We ran PBEsol on Ni2SrSb2 (P-3m1) (remark: without LO-TO splitting) and found that its highest-frequency Γ mode without LO–TO splitting is 231 cm^-1.
When PtCaF (R-3m) is calculated with PET-MAD-S 1.6 (machine-learned potential), the formation enthalpy is -2.37 eV per atom.
When YZn6Sb (P4/mmm) (on the lattice of YPd6Sb) is calculated with HISS, the average DOS within approximately ±0.2 eV of the Fermi level is 0.374 states/eV per atom.
When PtCu2Al2 (P3m1) is calculated with r2SCAN, the average DOS within approximately ±0.2 eV of the Fermi level is 0.302 states/eV per atom.
We ran r2SCAN on Cd3HgSe2Te2 (Cmm2) and found that its average electron effective mass is 0.05 m₀.
When ZnTi2Ge (I4/mmm) is calculated with MACE-MPA-0 (machine-learned potential), the lowest optical phonon frequency at Γ (imaginary shown as negative) is 154.1 cm^-1.
We ran rigid-ion Morse (force field) on 2H-CuScO2 (P63/mmc) (-1% [1-100] uniaxial strain) and found that its volume is 12.6 Å3/atom. Experiment gives unstrained CuScO2 (P63/mmc) a volume of 12.78 Å³/atom (11 K, diffraction).
When Sc2HfInC (P4/mmm) is calculated with MACE-MPA-0 (machine-learned potential), the lowest optical phonon frequency at Γ (imaginary shown as negative) is 88.18 cm^-1.
When Zn2ScSbSO5 (P1) is calculated with PBEsol, the formation enthalpy is -1.75 eV per atom.
When lanthanum scandate (LaScO3) (P-6m2) is calculated with TASK, the harmonic average of the effective mass of holes over crystal directions is 1.595 m₀.
We ran r2SCAN on Ga5IrHf (P4/mmm) and found that its formation enthalpy is -0.44 eV per atom.
When AlBN2 (R3m) (+1.6% [0001] uniaxial strain) is calculated with HSE06, the calculated band gap is 4.40 eV.